{"formula": "LiLuPb", "sg": "P63/mmc", "xc": "r²SCAN", "B0 [GPa]": 56}
{"formula": "CoFeF6", "sg": "C2/m", "xc": "r2SCAN+U fit to orders", "magnon band width W_mag (fit to spin configurations) [meV]": 85, "θCW (fit to energies of magnetic configurations) [K]": -660, "magnon velocity from energy mapping [km s⁻¹]": 24.9, "T_N^MF (total-energy mapping) [K]": 636}
{"formula": "TiMoNi2B2", "sg": "P2_1/m", "xc": "HSE", "calculated band gap [eV]": 0.0}
{"formula": "Ca(BF4)F", "sg": "I-4m2", "xc": "HSE", "volume per atom [Å^3/atom]": 15}
{"formula": "RbPdCrF6", "sg": "P4/nmm", "xc": "r2SCAN+U", "volume per atom [Å^3/atom]": 15}
{"formula": "Cs2Rb7I9", "sg": "Amm2", "xc": "r²SCAN", "calculated band gap [eV]": 4.0}
{"formula": "Cs4Ni2O5", "sg": "C2/m", "xc": "r²SCAN", "calculated band gap [eV]": 1.2}
{"formula": "Co2SnO5(OH)", "sg": "Cm", "xc": "GGA-PBE", "volume per atom [Å^3/atom]": 11}
{"formula": "ThNH", "sg": "R-3m", "xc": "r2SCANh", "volume per atom [Å^3/atom]": 15}
{"formula": "IBr2Cl5", "sg": "P1", "xc": "rVV10", "calculated band gap [eV]": 1.2}
{"formula": "K2BaBr6", "sg": "P4/mmm", "case": "nonmagnetic calculation", "xc": "r²SCAN", "volume per atom [Å^3/atom]": 40}
{"formula": "Sr2CaTeO6", "sg": "Fm-3m", "xc": "r²SCAN", "total magnetic moment per atom [μB/atom]": 0.0}
{"formula": "Ti2NiIr", "sg": "Fm-3m", "xc": "r²SCAN", "E_form [eV/atom]": -0.7}
{"formula": "Li2FeTiO4", "sg": "Cm", "xc": "r2SCAN+U", "volume per atom [Å^3/atom]": 9}
{"formula": "GdRh4Cd5", "sg": "P4/m", "xc": "r²SCAN", "maximum local moment m_max [Bohr magnetons]": 7.04, "saturation magnetic polarisation Js [T]": 0.46, "absolute spin polarisation at the Fermi level [%]": 2, "min(E_non-FM) − EFM [meV per magnetic atom]": 1}
{"formula": "cubic Laves phase HoIr2", "xc": "GGA-PBE", "E_form [eV/atom]": -0.8}
{"formula": "Ba2B5O9Cl", "sg": "Cc", "xc": "r²SCAN", "E_form [eV/atom]": -2.8}
{"formula": "KYbLuF6", "sg": "P-6", "xc": "HSE", "calculated band gap [eV]": 2.9}
{"formula": "K2Cd2O3", "sg": "P21/c", "xc": "GGA-PBE", "E_form [eV/atom]": -1.1}
{"formula": "Cu3MnO4", "sg": "P42/mmc", "xc": "r2SCAN+U", "ρ [g cm⁻³]": 5.66, "energy above the lowest-energy combination of other phases [meV/atom]": 100}
{"formula": "calcium sulphite (CaSO3)", "sg": "Pnma", "xc": "GGA-PBE", "total magnetic moment per atom [μB/atom]": 0.0}
{"formula": "lithium metaniobate (LiNbO3)", "sg": "Cm", "experiment": "LiNbO3 (trigonal, R3c): density 4.64 g/cm³ (X-ray density)", "xc": "r²SCAN", "ρ [g cm⁻³]": 2.97, "energy above the lowest-energy combination of other phases [meV/atom]": 125, "E_coh [eV/atom]": 5.98}
{"formula": "LiCrAs", "sg": "P4/nmm", "xc": "r²SCAN", "ρ [g cm⁻³]": 4.20, "energy above the lowest-energy combination of other phases [meV/atom]": 91, "E_coh [eV/atom]": 3.10, "density of states at the Fermi level [per eV per atom]": 0.63}
{"formula": "rock-salt MnO", "sg": "Fm-3m", "experiment": "volume 10.96 Å³/atom (diffraction)", "xc": "r2SCAN+U+rVV10", "volume per atom [Å^3/atom]": 11}
{"formula": "BaAlO2I", "sg": "C222_1", "xc": "r2SCAN+rVV10", "volume per atom [Å^3/atom]": 22}
{"formula": "LuPd2Pb", "sg": "Pnma", "xc": "r²SCAN", "ρ [g cm⁻³]": 11.89, "energy above the lowest-energy combination of other phases [meV/atom]": 128, "E_coh [eV/atom]": 4.43, "density of states at the Fermi level [per eV per atom]": 0.33}
{"formula": "MgPdTe", "sg": "F-43m", "xc": "r²SCAN", "volume per atom [Å^3/atom]": 21}
{"formula": "D011 nickel trialuminide", "xc": "r²SCAN", "B0 [GPa]": 126}
{"formula": "Zn2Fe3MoO8", "sg": "R-3m", "xc": "r2SCAN+U", "volume per atom [Å^3/atom]": 11}
{"formula": "EuIr2GeAs", "sg": "I4mm", "xc": "r²SCAN", "B0 [GPa]": 98}
{"formula": "Ac4Te5S", "sg": "P2_1/m", "xc": "HSE", "calculated minimum direct band gap [eV]": 0.87}
{"formula": "sodium cyanide (NaCN)", "sg": "Imm2", "experiment": "NaCN (Fm-3m): formation enthalpy -89.79 kJ/mol (298 K)", "xc": "r2SCAN+rVV10", "E_form [eV/atom]": -0.3}